Calculated properties

PBE predicts that monoclinic HfO₂ in P2₁/c (biaxially strained by +3% in the (100) plane) has a mh* (harmonic average over directions) of 0.987 m_0, a strain-induced change in total energy of 24.50 meV/atom and an average in-plane normal stress (+ tensile, − compressive) of 10.53 GPa.

PET-OMAD-S (machine-learned potential) gives CaHgGeSb2 in P-6m2 an enthalpy of formation of -0.21 eV/atom.

PBEsol gives V₁₃Cu₃ in P4/mmm a DOS near EF (about ±0.4 eV) of 1.225 states/eV per atom.

PBEsol gives SrGa₂HfO₆ in Imm2 a density of 7.469 g/cm3, a mean nearest-neighbour distance of 1.999 Å, a unit-cell edge length a of 5.478 Å, a b lattice parameter of 7.661 Å, a unit-cell parameter c of 5.314 Å and a mean Ga-site bond distance (CN = 6) of 1.998 Å.

LDA predicts that Cr₂GaAs in P2₁ (remark: doubtful: it includes the strain energy of another functional's geometry) has an enthalpy of formation of -0.04 eV/atom.

r2SCAN gives Fe in I4/mmm a DOS near EF (about ±0.4 eV) of 1.160 states/eV per atom and a largest on-site spin moment of 2.357 Bohr magnetons. In the lab, Fe (γ (fcc), Fm-3m) shows an ordered moment of 0.7 μB (for Fe, approximate, metastable γ-Fe at low temperature).

PBEsol predicts that TaGe2 in I4/mmm (+3% uniaxial strain along [100]) has a unit-cell parameter c of 8.413 Å, a density of 11.22 g/cm3, a mean nearest-neighbour distance of 2.756 Å, a shortest Ge–X distance (X in the first shell) of 2.753 Å, a longest center-to-vertex distance in the Ge coordination polyhedron of 2.830 Å and a mean lateral strain ε_lat of -0.830 %. Experimentally, unstrained TaGe2 (CrSi2 type, P6222) has a density of 11.392 g/cm³ (X-ray density).

r2SCAN gives cubic PbHfO₃ in Pm-3m a calculated min. direct gap of 2.940 eV. In the lab, PbHfO3 (perovskite, Pbam) shows a band gap of 3.4 eV (optical measurement).